SCAN predicts that Ca3Cd2Al in P4/mmm has a density of electronic states g(E) within roughly 0.2 eV on either side of the Fermi level of 0.499 states/eV per atom.
DFT-r2SCAN predicts that Y2SSe2 in C2/m has an E_f of -2.28 eV atom⁻¹.
EAM (force field) gives TiAg2Au in I4/mmm a C44 of 44.58 GPa, a ν (Hill average) of 0.387, an isotropic aggregate VP of 3.861 km/s, an isotropic aggregate VS of 1.657 km/s and an elastic-constant Debye temperature TD of 215.6 K.
DFT-PBEsol gives MgZnO2 in Cmmm a calculated electronic band gap of 1.97 eV. When MgZnO2 (alloy, P63mc) is measured, the band gap is 4.5 eV (film).
DFT-r2SCAN predicts that NbVRe2 in Fm-3m has a crystal density of 14.24 g cm⁻³, an avg. NN distance rNN of 2.694 Å, a lattice parameter a of 6.221 Å and an average Re-site bond length (8 nearest neighbors) of 2.694 Å.
rVV10 gives NaH2N in P-42_1m (-1.5% biaxial strain in the (001) plane) (remark: without LO-TO splitting) a highest-frequency Γ mode without LO–TO splitting of 3267 cm^-1. Experiment gives unstrained NaH2N (Fddd) a highest zone-centre phonon of 3258 cm⁻¹ (powder, 295 K, Raman spectroscopy).
PET-OMat-S+D3(BJ) (machine-learned potential) predicts that Hg6S5Se in C222 (remark: without LO-TO splitting) has a highest-frequency Γ mode without LO–TO splitting of 270 cm^-1.
PET-OMat-S (machine-learned potential) gives La2Ru4Si3GeN2 in Amm2 a highest Gamma-point phonon wavenumber of the calculated cell of 927.9 cm^-1.
DFT-HSE06 gives perovskite Ti3AlC (+2.25% uniaxial strain along [110], other dimensions held) (remark: without LO-TO splitting) a highest-frequency Γ mode without LO–TO splitting of 714 cm^-1.
AM05 predicts that TiPd2 in I4/mmm has a density of electronic states g(E) within roughly 0.2 eV on either side of the Fermi level of 0.708 states/eV per atom and an average vF of 3.166 10⁵ m/s.
DFT-r2SCAN predicts that InSi in Cmcm has an average volume per atom of 21.7 A^3/atom.
DFT-r2SCAN predicts that HfCuSi2 in P4/nmm (+2.4% biaxial strain in the (001) plane) has a lattice parameter a of 3.751 Å, a lattice constant c of 8.765 Å, a crystal density of 8.031 g cm⁻³, an avg. NN distance rNN of 2.556 Å, a smallest first-neighbour distance of hafnium of 2.773 Å and a maximum first-shell bond length around hafnium of 2.974 Å. As measured, unstrained HfCuSi2 (AsCuSiZr type, P4/nmm) has a = 3.732, c = 8.99 Å (X-ray diffraction).